indium (R3̄m, rhombohedral); r2SCAN meta-GGA; plasma frequency: 9.76 eV; RMS Fermi velocity: 14.7 ×10⁵ m/s; ρλ: 8.01 ×10⁻¹⁶ Ω m²; lowest plasma frequency ω_p: 9.51 eV; plasma frequency along the direction where it is highest: 10.22 eV; ρλ product along the best axis: 7.50 ×10⁻¹⁶ Ω m²; vs expt.: In (I4/mmm): plasma energy = 10.9 eV (unrestricted Drude plus two-Lorentz fit)
Ti₃CuAl₂N (Fd3̄m, cubic); r2SCAN meta-GGA; plasma frequency: 1.60 eV; RMS Fermi velocity: 1.34 ×10⁵ m/s; ρλ: 29.3 ×10⁻¹⁶ Ω m²
Ba₅Zn₂Sn (I4/mcm, tetragonal); r2SCAN meta-GGA; plasma frequency: 1.28 eV; RMS Fermi velocity: 1.94 ×10⁵ m/s; ρλ: 65.5 ×10⁻¹⁶ Ω m²; lowest plasma frequency ω_p: 0.84 eV; plasma frequency along the direction where it is highest: 1.46 eV; ρλ product along the best axis: 54.0 ×10⁻¹⁶ Ω m²
Pd2V3TeS6 (P-62m); r2SCAN meta-GGA; plasma frequency: 2.23 eV; RMS Fermi velocity: 2.52 ×10⁵ m/s; ρλ: 26.8 ×10⁻¹⁶ Ω m²; lowest plasma frequency ω_p: 1.34 eV; plasma frequency along the direction where it is highest: 2.56 eV; ρλ product along the best axis: 21.0 ×10⁻¹⁶ Ω m²
Ti₂VAl₂ (Amm2, orthorhombic); r2SCAN meta-GGA; plasma frequency: 2.91 eV; RMS Fermi velocity: 3.11 ×10⁵ m/s; ρλ: 18.9 ×10⁻¹⁶ Ω m²; lowest plasma frequency ω_p: 1.99 eV; plasma frequency along the direction where it is highest: 3.52 eV; ρλ product along the best axis: 12.9 ×10⁻¹⁶ Ω m²
Ta₄Rh₅In (P4/mmm, tetragonal); r2SCAN meta-GGA; plasma frequency: 5.83 eV; RMS Fermi velocity: 5.64 ×10⁵ m/s; ρλ: 8.52 ×10⁻¹⁶ Ω m²; lowest plasma frequency ω_p: 5.19 eV; plasma frequency along the direction where it is highest: 6.13 eV; ρλ product along the best axis: 7.56 ×10⁻¹⁶ Ω m²
MgRu₄Sn₆ (I4̄2m, tetragonal); r2SCAN meta-GGA; plasma frequency: 1.25 eV; RMS Fermi velocity: 1.62 ×10⁵ m/s; ρλ: 63.3 ×10⁻¹⁶ Ω m²; lowest plasma frequency ω_p: 1.04 eV; plasma frequency along the direction where it is highest: 1.59 eV; ρλ product along the best axis: 39.7 ×10⁻¹⁶ Ω m²
YRhPd₂Ga₄ (R3̄m, rhombohedral); r2SCAN meta-GGA; plasma frequency: 4.66 eV; RMS Fermi velocity: 6.21 ×10⁵ m/s; ρλ: 14.8 ×10⁻¹⁶ Ω m²; lowest plasma frequency ω_p: 2.98 eV; plasma frequency along the direction where it is highest: 5.30 eV; ρλ product along the best axis: 11.8 ×10⁻¹⁶ Ω m²
La₃CuAl (C2/m, monoclinic); r2SCAN meta-GGA; plasma frequency: 2.39 eV; RMS Fermi velocity: 2.69 ×10⁵ m/s; ρλ: 25.1 ×10⁻¹⁶ Ω m²; lowest plasma frequency ω_p: 2.20 eV; plasma frequency along the direction where it is highest: 2.59 eV; ρλ product along the best axis: 21.8 ×10⁻¹⁶ Ω m²
Ca₃Y₂TaN₆ (C2/m, monoclinic); r2SCAN meta-GGA; plasma frequency: 2.21 eV; RMS Fermi velocity: 2.12 ×10⁵ m/s; ρλ: 24.2 ×10⁻¹⁶ Ω m²; lowest plasma frequency ω_p: 2.17 eV; plasma frequency along the direction where it is highest: 2.30 eV; ρλ product along the best axis: 22.0 ×10⁻¹⁶ Ω m²
CaSn₅ (P6/mmm, hexagonal); r2SCAN meta-GGA; plasma frequency: 6.89 eV; RMS Fermi velocity: 11.1 ×10⁵ m/s; ρλ: 12.1 ×10⁻¹⁶ Ω m²; lowest plasma frequency ω_p: 5.30 eV; plasma frequency along the direction where it is highest: 7.56 eV; ρλ product along the best axis: 10.4 ×10⁻¹⁶ Ω m²
La₂SnSb (Cmcm, orthorhombic); r²SCAN+rVV10; plasma frequency: 2.05 eV; RMS Fermi velocity: 3.21 ×10⁵ m/s; ρλ: 42.8 ×10⁻¹⁶ Ω m²; lowest plasma frequency ω_p: 1.67 eV; plasma frequency along the direction where it is highest: 2.59 eV; ρλ product along the best axis: 25.2 ×10⁻¹⁶ Ω m²